DFT results

formula, symmetry, case, functional, remark, result, measured
Na4Br3Cl, Pm-3m, at 1.5 GPa, rev-vdW-DF2, -, direction-averaged hole mass m_h (harmonic mean) 0.971 m_0, -
MgCdZn4O6, P3m1, +0.5% uniaxial strain along [1-100], GGA-PBEsol, doubtful: the gap is so narrow that the bands may be inverted, electron effective mass 0.14 m_0, -
Pb7S6Se, C2/m, -, HSE06@PBE, -, calculated E_gap 0.8 eV, -
Hf3Ta2WN6, P-6, +1.2% uniaxial strain along [1-100], GGA-PBE, -, mean strain normal to the load axis -0.300 %, -
wurtzite AlP, P63mc, +1% uniaxial strain along [1-100], GW (G0W0@PBE), -, calculated minimum direct band gap 3.228 eV, "unstrained AlP (zincblende, F-43m): smallest direct gap = 3.62 eV (298 K)"
SrAl2SnO6, I-42m, at 2 GPa, rigid-ion Morse (force field), -, cell volume per atom 10 Å^3/atom, -
La2NiZnSb4, P-4m2, "-2.4% biaxial strain in the (110) plane, other dimensions held", GGA-PBEsol, -, average distance from each atom to its closest neighbor 2.846 Å; minimum first-shell distance around Ni 2.633 Å; distance from nickel to the furthest atom in its first coordination sphere 2.633 Å, -
fcc Ir, Fm-3m, -, GGA-PBE, -, elastic constant C44 254.1 GPa, "C44 = 256 GPa (single crystal, 300 K)"